GaMoO4 (No. 109) / r²SCAN / maximum local spin moment: 0.612 μB
Cu2CdTiS2Se2 (Fmm2) / HSE / lowest Γ-point phonon frequency excluding acoustic modes (imaginary reported as negative): 53.56 1/cm
BiRhSe (No. 198), at 10 GPa / GGA-PBEsol (remark: without LO-TO splitting) / highest optical phonon frequency at Γ: 261 1/cm
Ag4ScZr3 (No. 107) / HSE / lowest Γ-point phonon frequency excluding acoustic modes (imaginary reported as negative): 68.29 1/cm
Pt2S5SeZr (No. 156) / TM (remark: doubtful: it includes the strain energy of another functional's geometry) / formation energy from the elements: -0.77 eV/atom
AsPdTi (No. 189) / LDA / calculated band gap Eg: 0.00 eV
Ge3SSeTe (No. 8) / GGA-PBEsol / average volume per atom: 22.5 A^3/atom
C2Ga2HfSc3 (No. 156) / LAK / average volume per atom: 17.4 A^3/atom
L12 Pt3Ti / LDA / density of states within about 0.2 eV of the Fermi energy: 0.431 states/eV per atom / mean Fermi speed: 2.617 10⁵ m/s
Ag2CuPt (No. 99) / GGA-PBEsol / mean ρ0 × λ over crystal directions: 9.435 10⁻¹⁶ Ω m² / ρλ figure of merit for basal-plane transport: 8.506 10⁻¹⁶ Ω m² / ρλ along the c-axis: 12.07 10⁻¹⁶ Ω m² / Hill-averaged Poisson ratio: 0.360 / aggregate compressional wave velocity VP: 4.141 km s⁻¹ / speed of sound (shear waves, polycrystal): 1.938 km s⁻¹
Br6Rb3Y (No. 148) / GGA-PBEsol / average volume per atom: 40.1 A^3/atom
As4CdMgSi2 (No. 82), +1.2% strain applied along the [110] axis / GGA-PBEsol (remark: without LO-TO splitting) / highest optical phonon frequency at Γ: 386 1/cm
ordered MgBr0.5I1.5 (No. 6) / r2SCAN+rVV10 / formation energy from the elements: -1.58 eV/atom
InO3Sc (No. 155), fixed InGaO3 cell / HSE / calculated Eg (direct): 5.239 eV
BaF6Te (No. 12), fixed SrTeF6 cell / HSE (remark: doubtful: a control may not isolate what it is meant to, or may not be quite as described) / calculated Eg (direct): 5.511 eV
Cl6InLi2Na (No. 146), biaxial ε∥ = -2.4%, (10-10) plane / CAM-B3LYP / average volume per atom: 21.8 A^3/atom
ordered Na0.5Li0.5O (No. 187) / LDA / elastic stiffness constant C44: -19.10 GPa
rock-salt NSc, +1.5% strain applied along the [111] axis / HSE / a-axis lattice constant: 4.504 Å / mass per unit volume: 4.286 g/cm³ / mean NN distance: 2.252 Å / min. N–1NN distance: 2.252 Å / distance from nitrogen to the furthest atom in its first coordination sphere: 2.252 Å / strain averaged over the two transverse directions: -0.229 %; vs lab value: unstrained NSc (Fm-3m): a = 4.509 Å (diffraction); unstrained NSc (cubic, Fm-3m): density = 4.21 g/cm³ (theoretical (fully dense) density)
MgCd3O4 (P-43m), +1.5% uniaxial strain along [110], other dimensions held / HSE12 (remark: without LO-TO splitting) / highest optical phonon frequency at Γ: 501 1/cm
MoNb3Ti4 (No. 123) / GGA-PBEsol / average volume per atom: 16.4 A^3/atom
orthorhombic tridymite (O2Si) (No. 20), at 4.5 GPa / HSE / distance from oxygen to the furthest atom in its first coordination sphere: 1.611 Å / relative volume variation: -15.59 %
ordered Ge0.75Sn0.25 (No. 12) / GGA-PBEsol (remark: without LO-TO splitting) / highest optical phonon frequency at Γ: 268 1/cm
VWN2 (Pmm2) / r²SCAN / density of states within about 0.2 eV of the Fermi energy: 0.465 states/eV per atom / mean Fermi speed: 3.955 10⁵ m/s / Hill-averaged shear modulus GH: 239.5 GPa / Young's modulus E in the Hill approximation: 591.5 GPa / Hill-averaged Poisson ratio: 0.235 / aggregate compressional wave velocity VP: 7.732 km s⁻¹
Mn3Nb2Ti (No. 123) / GGA-PBEsol / density of states within about 0.2 eV of the Fermi energy: 0.724 states/eV per atom / spin polarization ratio near the Fermi energy: -11.49 % / Hill-averaged shear modulus GH: 87.73 GPa / Young's modulus E in the Hill approximation: 232.5 GPa / elastic stiffness constant C11: 419.4 GPa / elastic stiffness constant C12: 124.4 GPa
CoNiPtW (No. 2) / HSE / calculated band gap Eg: 0.00 eV
Au2HgScSi2 (No. 187) / HSE (remark: without LO-TO splitting) / highest optical phonon frequency at Γ: 327 1/cm
AgPt2Zn (No. 123), at 6 GPa / vdW-DF2 / lowest Γ-point phonon frequency excluding acoustic modes (imaginary reported as negative): 65.94 1/cm
Mo2W (No. 67) / HSE (remark: doubtful: it includes the strain energy of another functional's geometry) / formation energy from the elements: 0.00 eV/atom
Rh (P63/mmc), -2% biaxial strain in the (0001) plane / HSE03 (remark: doubtful) / mean Fermi speed: 4.643 10⁵ m/s
YInOSe2 (P4/nmm) / PBEsol+SOC / effective mass of electrons: 0.16 m_e
Ag2Al4CuIr (No. 156), +1.6% [11-20] uniaxial strain, lateral dimensions fixed / r²SCAN / lowest Γ-point phonon frequency excluding acoustic modes (imaginary reported as negative): 37.71 1/cm
CaOF (C2/m) / r²SCAN / effective mass of electrons: 1.38 m_e